Computed values

Task: estimate the DFT-PBE result for ordered In0.6Al0.4P (R3m) (+1.2% biaxial strain in the (0001) plane).
Answer: strain normal to the (0001) plane -0.629 %

Measurements on Bi2Pd (C2/m) find a band gap of 0 eV (α, a metal, no gap).
Task: estimate the r2SCAN+D3(BJ) result for alpha-Bi2Pd (C2/m) (started as P-1).
Answer: calculated band gap 0.0 eV

Q: What does MACE-MPA-0+D3(BJ) (machine-learned potential) give for CuRbH2O2 (C2)?
A: The volume is 16 Å³ per atom.

Task: estimate the HSEsol result for Cd4AsPCl2 (P1) (remark: doubtful: it includes the strain energy of another functional's geometry).
Answer: energy relative to the Pm order with 46% unlike pairs -53.34 meV/atom

Q: What does MACE-MPA-0 (machine-learned potential) give for ordered Cd0.25Zn0.75O (P4/mmm)?
A: The shear modulus (Hill average) is 52.25 GPa, the Young's modulus (Hill average) is 140.8 GPa, the elastic constant C11 is 221.9 GPa, the elastic constant C12 is 98.92 GPa, the elastic constant C13 is 129.5 GPa and the elastic constant C33 is 228.4 GPa.

Measurements on Ni (Fm-3m) find an ordered moment of 0.6 μB (for Ni, reduced to saturation at 0 K).
Q: What does WC give for Ni (Fm-3m) (spins alternating (111) planes)?
A: The largest spin moment on one atom is 0.238 μB.

Task: estimate the DFT-PBEsol result for SnZnN2 (R3m) (-2% biaxial strain in the (0001) plane).
Answer: energy relative to the unstrained cell 11.16 meV/atom and mean in-plane stress, positive in tension -6.699 GPa

Task: estimate the SevenNet-l3i5 (machine-learned potential) result for CdZnSe2 (R3m) (+3% biaxial strain in the (0001) plane).
Answer: lowest optical phonon at the zone centre (negative if imaginary) 44.73 cm⁻¹

Q: What does DFT (LDA) give for GeBiInTe4 (I-4m2)?
A: The formation energy is -0.1 eV per atom.

Q: What does DFT-PBEsol give for BaPbP (P-6m2)?
A: The elastic constant C13 is 21.40 GPa, the elastic constant C33 is 44.97 GPa, the elastic constant C44 is 21.21 GPa and the Poisson's ratio (Hill average) is 0.393.

Q: What does DFT-PBE give for Pd3Ge2 (P-6m2)?
A: The density of states within about 0.2 eV of the Fermi level is 0.498 states/eV per atom.

Task: estimate the DFT-PBEsol result for CaCrF4 (I4/mcm) (spins ferromagnetic).
Answer: largest spin moment on one atom 2.981 μB

Task: estimate the DFT-PBE result for NbHfO4 (Pmmn) (+0.5% biaxial strain in the (001) plane).
Answer: longest distance from O to its first shell of neighbours 2.069 Å and strain normal to the (001) plane -0.278 %

Q: What does DFT-r2SCAN give for Nb5TaN6 (Cm)?
A: The calculated band gap is 0.6 eV.

Task: estimate the WC result for ordered Hf0.25Ti0.75O2 (Cmmm) (+1.5% biaxial strain in the (010) plane) (remark: doubtful).
Answer: mean electron effective mass 1.04 electron masses

Task: estimate the DFT-PBEsol result for ordered W0.5Mo0.5O3 (P4/mmm) (at 6 GPa).
Answer: density of states within about 0.2 eV of the Fermi level 0.078 states/eV per atom

When HgSe (F-43m) is measured, the volume is 28.07 Å³/atom (diffraction).
Q: What does r2SCAN+D3(BJ) give for zinc-blende HgSe (F-43m)?
A: The volume is 29 Å³ per atom.

Task: estimate the DFT-PBEsol result for NiPt2Ru (P4/mmm).
Answer: volume 13 Å³ per atom

Q: What does MACE-MPA-0 (machine-learned potential) give for AuNi7 (Fm-3m)?
A: The volume is 12 Å³ per atom.

Q: What does DFT-PBE give for Li3NaC2O6 (C2/m) (at 12 GPa)?
A: The volume is 8 Å³ per atom.

Q: What does DFT-PBE give for Mo2W2TaC5 (P-6m2)?
A: The calculated band gap is 0.0 eV.

Task: estimate the DFT-PBE result for ordered In0.75Al0.25N (Pm).
Answer: density 6.093 g/cm³, mean distance to the nearest neighbour 2.039 Å, lattice constant a 5.610 Å, lattice constant b 3.449 Å, lattice constant c 6.021 Å and β of the conventional cell 90.22 °

Task: estimate the DFT-HSE06 result for ordered HgS0.25Se0.75 (P3m1) (+1.2% biaxial strain in the (0001) plane).
Answer: calculated band gap 0.0 eV

Q: What does DFT-PBEsol give for CrB-type CaSi (-3% uniaxial strain along [010])?
A: The density of states within about 0.2 eV of the Fermi level is 0.419 states/eV per atom, the mean Fermi velocity is 3.469 10⁵ m/s, the energy relative to the unstrained cell is 6.116 meV/atom and the uniaxial stress, positive in tension is -3.131 GPa.